Computed values

Calculations on CdZrZnSn (Pmmm) with SOGGA yield a density of electronic states g(E) within roughly 0.2 eV on either side of the Fermi level of 0.335 states/eV per atom and a ⟨vF⟩ of 6.901 10⁵ m/s.

With PET-OMAD-S (machine-learned potential), we obtain for B1 hafnium nitride an aggregate compressional wave velocity VP of 5.822 km s⁻¹, a speed of sound (shear waves, polycrystal) of 3.369 km s⁻¹ and an elastic Debye temperature θD of 495.1 K. In experiments on it, the Debye temperature is 291 K (NaCl type, 298 K, diffraction, X-ray Debye-Waller factors).

Calculations on CuSnBi (P63mc) with PBEsol (remark: without LO-TO splitting) yield an ω_max(Γ) of 173 cm⁻¹.

With PBEsol, we obtain for Hf4AsSnN2 (P-6m2) a density of electronic states g(E) within roughly 0.2 eV on either side of the Fermi level of 0.289 states/eV per atom, a GH of 96.01 GPa, a Young's modulus E in the Hill approximation of 243.5 GPa, a stiffness matrix element C11 of 272.1 GPa, a stiffness matrix element C12 of 113.0 GPa and a stiffness matrix element C13 of 126.0 GPa.

With BEEF-vdW, we obtain for HfMoCN (P-6) a ΔHf of -0.48 eV/atom.

With optB88-vdW, we obtain for NiAs-type SnCu (P63/mmc) a cell volume per atom of 20.5 Å³ per atom. When it is measured, the volume is 19.33 Å³/atom (diffraction).

With AM05, we obtain for BaRu2C2 (I4/mmm) a calculated Eg of 0.00 eV.

Calculations on In3BPSb3 (R3m) with SG4 yield a cell volume per atom of 27.7 Å³ per atom.

Calculations on CdZn3O4 (R-3m) with PBEsol0 (remark: doubtful) yield a calculated Eg of 2.58 eV. Experimentally, CdZn3O4 (alloy, P63mc) has a band gap of 2.46 eV (film, near-band-edge luminescence).

With PBEsol+DMFT, we obtain for YMn2Ge2 (I4/mmm) a largest screened d-shell local moment in the paramagnetic phase of 3.130 μB and a largest unscreened (instantaneous) d-shell local moment of 3.389 μB.

Calculations on Ga2SiSe (I-42d) (-0.5% isotropic strain within the (100) plane) with PBEsol (remark: doubtful) yield a mean clamped-ion dielectric constant of 13.20 and a long-wavelength refractive index n∞ averaged over polarisation directions of 3.633.

Calculations on CaZn2GaAl (F222) with r2SCAN yield a cell volume per atom of 18.8 Å³ per atom.

Calculations on HgSb2Se2Cl2 (C2/m) (+2.4% isotropic strain within the (001) plane) with PBEsol yield a calculated direct gap Eg,dir of 0.761 eV.

Calculations on CaAl2As2 (R-3m) with LDA (remark: without LO-TO splitting) yield an ω_max(Γ) of 427 cm⁻¹.

With HSE06, we obtain for BeCd3Te4 (I-42m) a calculated Eg of 2.00 eV.

With rVV10, we obtain for AlIn2GaTe2SeS (Cm) a hole conductivity effective mass (directional harmonic mean) of 0.211 m0, a GH of 10.43 GPa, a Young's modulus E in the Hill approximation of 27.47 GPa, an ω_max(Γ) of the simulation cell of 344.2 cm⁻¹, a mixing energy relative to In3GaTe2SeS and Al3GaTe2SeS in the Cm structure of 3.802 meV atom⁻¹ and a Hill-averaged Poisson ratio of 0.316.

Calculations on LaGaOSe2 (Pca21) with r²SCAN+D3(BJ)-ATM (remark: doubtful: it includes the strain energy of another functional's geometry) yield a ΔHf of -2.08 eV/atom.

Calculations on Hg3As2BrCl (P1) with HSE06+D3 yield a calculated Eg of 1.35 eV.

Calculations on Al5AsSb4 (R3m) (under 0.5 GPa pressure) with HSE06 yield a calculated Eg of 1.09 eV.

With PBEsol, we obtain for MgHgZn2Se4 (P-4m2) (remark: doubtful) a static dielectric constant of 12.6.

With mBEEF, we obtain for La2Fe2O3S2 (I4/mmm) a magnetic moment of 0.89 μB/atom.

Calculations on RuPt2Al4 (R-3m) ([0001] axis strained uniaxially by +2%) with r2SCAN (remark: without LO-TO splitting) yield an ω_max(Γ) of 345 cm⁻¹.

Calculations on Al3BPAsSb2 (Amm2) with PBEsol (remark: without LO-TO splitting) yield an ω_max(Γ) of 529 cm⁻¹.

Calculations on CaMg (Cmmm) with PET-OMAD-S (machine-learned potential) (remark: doubtful: the cell and its end members may not have kept one structure) yield a mixing energy relative to Mg and Ca in the P63/mmc structure of -92.53 meV atom⁻¹.